Simulation summary

Fe2Pt2Ni3 in Cmmm, +0.5% uniaxial strain along [100]; DFT-r2SCAN; magnetic moment 1.23 μB/atom
manganese ruthenium gallium nitride Mn2RuGaN in P4/mmm, no. 123; DFT-PBEsol; magnetic moment 0.50 μB/atom
uranium palladium antimonide UPdSb2 in P4/nmm, no. 129, (001)-plane biaxial strain: +3%; DFT-PBEsol; magnetic moment 0.00 μB/atom
MnFeCoNi5 intermetallic in Amm2, no. 38; DFT-r2SCAN; magnetic moment 1.46 μB/atom
rubidium rhodium oxide Rb3RhO4 in I4/mmm, no. 139, uniaxial [100] strain of -3%, laterally clamped; v2-sregTM; magnetic moment 0.25 μB/atom
HTT La2NiO4, (001)-plane biaxial strain: +2%; rVV10; magnetic moment 0.22 μB/atom
copper cobalt tin sulfide in I-42m, no. 121; DFT (LDA) (remark: not the ground state); magnetic moment 0.32 μB/atom
Fe in Fm-3m, +1% uniaxial strain along [111]; WC (remark: doubtful: differences from other cells or methods may come from unequal k-meshes, smearings or other settings); magnetic moment 0.40 μB/atom [measured: unstrained Fe (Im-3m): saturation moment per atom 2.22 μB (from saturation magnetisation)]
TiAu2Zn intermetallic in P4/mmm, no. 123; r2SCAN-L; magnetic moment 0.27 μB/atom
B2 MnNi, (001)-plane biaxial strain: -0.5%; DFT-PBEsol; magnetic moment 2.14 μB/atom
GeMn6Si3 in R3m, no. 160; DFT-r2SCAN; magnetic moment 1.09 μB/atom
UCoGe in P63/mmc; DFT-r2SCAN; magnetic moment 0.83 μB/atom [measured: UCoGe (orthorhombic TiNiSi-type, Pnma): saturation moment per atom 0.02333 μB (2 K, magnetization)]